DFT results

With HSE06@PBE, we obtain for AlGa3O6 in Cm (+0.75% biaxial strain parallel to (001)) a theoretical band gap Eg of 4.41 eV. Experiment gives Al0.5Ga1.5O3 (alloy, monoclinic beta, C2/m) a band gap of 5.15 eV (film, XPS energy loss onset).
Calculations on BiLaO6Sc2 in R32 with RPBE yield a theoretical band gap Eg of 1.83 eV.
Calculations on hexagonal GeSb4Te7 (+1% biaxial strain parallel to (0001)) with HSE06@PBE (remark: doubtful: the step to a band edge, which was taken from another method's bands, may not hold here) yield a theoretical band gap Eg of 0.21 eV. Measurements on GeSb4Te7 (amorphous) find an optical gap of 0.5 eV (film, optical transmission).
Calculations on L12 Ni3Pd (NSP calculation) with r2SCAN yield a theoretical band gap Eg of 0.00 eV.
With rev-vdW-DF2, we obtain for Cu in Fm-3m a theoretical band gap Eg of 0.00 eV. Experimentally, it has a band gap of 0 eV (a metal, no gap).
Calculations on BiSb3Pb4O14 in R-3m (on the lattice of BiSb3Sn4O14) with HSE06@PBE yield a theoretical band gap Eg of 2.22 eV.
With WC, we obtain for a two-dimensional (2D) nanosheet of CaI2 a theoretical band gap Eg of 3.75 eV.
Calculations on MoSe4W in P-6m2 (+1.5% biaxial strain parallel to (0001)) with HSE06@PBE yield a theoretical band gap Eg of 1.18 eV. As measured, Mo0.5W0.5Se2 (monolayer, P63/mmc) has an optical gap of 1.57 eV (monolayer, 300 K, photoluminescence).
With r2SCAN, we obtain for hexagonal La2O3 ([11-20] axis strained uniaxially by +2%) a theoretical band gap Eg of 4.22 eV. Experimentally, unstrained La2O3 (P-3m1) has a band gap of 6.0 eV.
Calculations on CaB6 in Pm-3m (-2.25% uniaxial strain along [001], other dimensions held) with AM05 yield a theoretical band gap Eg of 0.00 eV. Experimentally, unstrained CaB6 (cubic hexaboride, Pm-3m) has a band gap of 1.15 eV (single crystal, ARPES combined with RIXS and x-ray absorption).
Calculations on ZrHfSi2 in P21/m (on the lattice of ZrTiSi2) with WC yield a theoretical band gap Eg of 0.00 eV.
Calculations on CGeSi2 in P-4m2 with revPBE yield a theoretical band gap Eg of 0.00 eV.
Calculations on AlBiGaInSb4 in C2 with HSEsol yield a theoretical band gap Eg of 0.00 eV.
With rev-vdW-DF2, we obtain for IrS2 in P-3m1 a theoretical band gap Eg of 0.00 eV. Experimentally, IrS2 (Pnma) has an optical gap of 0.9 eV (300 K, direct).
Calculations on GeSi11 in C2 with HSE06@PBE yield a theoretical band gap Eg of 1.13 eV.
With HSE06@PBE, we obtain for a two-dimensional (2D) nanosheet of Bi2Te3 a theoretical band gap Eg of 1.36 eV.